{"compound": "hafnium germanate", "space_group": "No. 65", "method": "DFT-PBEsol", "remark": "without LO-TO splitting", "highest-frequency Γ mode without LO–TO splitting [cm⁻¹]": 800}
{"compound": "BaAuCu₂", "space_group": "No. 166", "method": "DFT-HSE06", "remark": "without LO-TO splitting", "highest-frequency Γ mode without LO–TO splitting [cm⁻¹]": 165}
{"compound": "VCo₆Ge₆", "space_group": "No. 191", "method": "PET-OMat-S (machine-learned potential)", "remark": "without LO-TO splitting", "highest-frequency Γ mode without LO–TO splitting [cm⁻¹]": 372}
{"compound": "cinnabar-type mercury selenide", "space_group": "No. 154", "system": "at 2 GPa", "measured": "HgSe (F-43m) at ambient pressure: highest zone-centre phonon 133 cm⁻¹ (90 K, Raman scattering)", "method": "PET-MAD-S 1.6+D3(BJ) (machine-learned potential)", "remark": "without LO-TO splitting", "highest-frequency Γ mode without LO–TO splitting [cm⁻¹]": 227}
{"compound": "Ni7Pd2", "space_group": "P-62m", "method": "DFT-PBEsol", "remark": "without LO-TO splitting", "highest-frequency Γ mode without LO–TO splitting [cm⁻¹]": 289}
{"compound": "Sr₂AsF", "space_group": "No. 166", "method": "DFT-PBEsol", "remark": "without LO-TO splitting", "highest-frequency Γ mode without LO–TO splitting [cm⁻¹]": 188}
{"compound": "Ti₂GeN", "space_group": "No. 166", "method": "DFT-HSE06", "remark": "without LO-TO splitting", "highest-frequency Γ mode without LO–TO splitting [cm⁻¹]": 623}
{"compound": "InGaP₂", "space_group": "No. 156", "measured": "InGaP2 (alloy, F-43m): highest zone-centre phonon 372 cm⁻¹ (infrared transmission)", "method": "DFT-PBEsol", "remark": "without LO-TO splitting", "highest-frequency Γ mode without LO–TO splitting [cm⁻¹]": 352}
{"compound": "Ta₇Pd", "space_group": "No. 200", "method": "DFT-PBEsol", "remark": "without LO-TO splitting", "highest-frequency Γ mode without LO–TO splitting [cm⁻¹]": 234}
{"compound": "Au₇Cu", "space_group": "No. 69", "method": "DFT-r2SCAN", "remark": "without LO-TO splitting", "highest-frequency Γ mode without LO–TO splitting [cm⁻¹]": 149}
{"compound": "Pr₂Ru₂Al₂C", "space_group": "No. 12", "method": "PET-OMat-S (machine-learned potential)", "remark": "without LO-TO splitting", "highest-frequency Γ mode without LO–TO splitting [cm⁻¹]": 831}
{"compound": "Zr2MnPt9", "space_group": "P4/mmm", "method": "DFT-PBEsol", "remark": "without LO-TO splitting", "highest-frequency Γ mode without LO–TO splitting [cm⁻¹]": 215}
{"compound": "Ru₅Cu₂Ni", "space_group": "No. 166", "method": "MACE-MPA-0 (machine-learned potential)", "remark": "without LO-TO splitting", "highest-frequency Γ mode without LO–TO splitting [cm⁻¹]": 227}
{"compound": "Ag₂ZnSiSSe₃", "space_group": "No. 8", "method": "DFT-PBEsol", "remark": "without LO-TO splitting", "highest-frequency Γ mode without LO–TO splitting [cm⁻¹]": 457}
{"compound": "C₁₂H₄Br₄O₂", "space_group": "No. 14", "method": "rVV10", "remark": "without LO-TO splitting", "highest-frequency Γ mode without LO–TO splitting [cm⁻¹]": 3139}
{"compound": "Pd₇Cu₂", "space_group": "No. 12", "method": "EAM (force field)", "remark": "without LO-TO splitting", "highest-frequency Γ mode without LO–TO splitting [cm⁻¹]": 205}
{"compound": "RuCoNi₂Si₈", "space_group": "No. 166", "method": "MACE-MPA-0 (machine-learned potential)", "remark": "without LO-TO splitting", "highest-frequency Γ mode without LO–TO splitting [cm⁻¹]": 343}
{"compound": "HgGeS", "space_group": "No. 31", "method": "PET-OMAD-S (machine-learned potential)", "remark": "without LO-TO splitting", "highest-frequency Γ mode without LO–TO splitting [cm⁻¹]": 271}
{"compound": "AuZnInSe₃", "space_group": "No. 8", "method": "MACE-MPA-0+D3(BJ) (machine-learned potential)", "remark": "without LO-TO splitting", "highest-frequency Γ mode without LO–TO splitting [cm⁻¹]": 223}
{"compound": "hexagonal lanthanum oxysulfide", "system": "biaxial ε∥ = +3%, (0001) plane", "method": "DFT (LDA)", "remark": "without LO-TO splitting", "highest-frequency Γ mode without LO–TO splitting [cm⁻¹]": 429}
{"compound": "InYSe₂", "space_group": "No. 15", "method": "MACE-MPA-0 (machine-learned potential)", "remark": "without LO-TO splitting", "highest-frequency Γ mode without LO–TO splitting [cm⁻¹]": 169}
{"compound": "CdHgZn₆Te₈", "space_group": "No. 8", "method": "PET-OMAD-S (machine-learned potential)", "remark": "without LO-TO splitting", "highest-frequency Γ mode without LO–TO splitting [cm⁻¹]": 192}
{"compound": "Hf₂GeSiO₈", "space_group": "No. 115", "system": "biaxial ε∥ = +1.5%, (001) plane", "method": "DFT-PBEsol", "remark": "without LO-TO splitting", "highest-frequency Γ mode without LO–TO splitting [cm⁻¹]": 838}
{"compound": "Ce₂CuAuO₂S₂", "space_group": "No. 11", "method": "SevenNet-l3i5 (machine-learned potential)", "remark": "without LO-TO splitting", "highest-frequency Γ mode without LO–TO splitting [cm⁻¹]": 424}